Compound & Symmetry & Case & Functional & Remark & Result & experimental value \\
\hline
Al$_{3}$AsSb$_{2}$ & No. 44 & ε$_{biax}$ = +2.4% in the (001) plane, all other strains zero & PET-OMat-S (machine-learned potential) & without LO-TO splitting & highest optical phonon frequency at Γ 312 cm-1 & - \\
HfSiC$_{2}$ & No. 156 & - & HSEsol & - & calculated bandgap energy 1.44 eV & - \\
aluminium tantalate (AlTaO$_{4}$) & No. 36 & - & GGA-PBE & doubtful & average electron effective mass 2.09 m_0 & - \\
Hf$_{3}$ZrO$_{8}$ & No. 111 & +1% axial strain in the [001] direction & PET-MAD-S 1.6 (machine-learned potential) & - & elastic strain energy 1.084 meV per atom; uniaxial stress (+ tensile, − compressive) 2.988 GPa & - \\
breithauptite (nickel monoantimonide) & No. 194 & +1% axial strain in the [0001] direction & r²SCAN & - & average strain perpendicular to the loading direction -0.257 % & - \\
WMoTe$_{4}$ & No. 12 & - & rev-vdW-DF2 & - & volume 25.4 Å3/atom & - \\
chalcopyrite zinc germanium diarsenide & No. 122 & +1% axial strain in the [001] direction & DFT-LDA & doubtful: the gap is so narrow that the bands may be crossed or inverted & calculated direct band gap 0.131 eV & unstrained ZnGeAs2 (I-42d): band gap 1.15 eV \\
YAlIn2N4 & Pmm2 & - & mBJ & - & calculated bandgap energy 1.20 eV & - \\
epsilon-HfH2 & I4/mmm & - & DFT-LDA & - & bulk modulus K 167 GPa & - \\
NbMoS3Se & - & sheet, +1.5% uniaxial strain along a shortest lattice vector, other dimensions held & MACE-MPA-0 (machine-learned potential) & - & elastic strain energy 2.136 meV per atom; uniaxial membrane stress (negative in compression) 1.450 N/m & - \\
potassium tantalum oxide (KTaO$_{3}$) & No. 221 & +3% axial strain in the [110] direction & GGA-PBEsol & - & one-third of the trace of the high-frequency dielectric tensor 5.603; long-wavelength refractive index n$_{∞}$ averaged over polarisation directions 2.367 & unstrained KTaO3 (Pm-3m): electronic permittivity 4.592; unstrained KTaO3 (cubic, Pm-3m): refractive index 2.24 (single crystal, at 623 nm) \\
Ga$_{6}$N$_{3}$P$_{2}$As & No. 156 & (0001) biaxial strain, ε = -2.4% & revTPSS & - & near-Fermi-level density of states (DOS, window half-width ≈ 0.4 eV) 0.087 states/eV per atom & - \\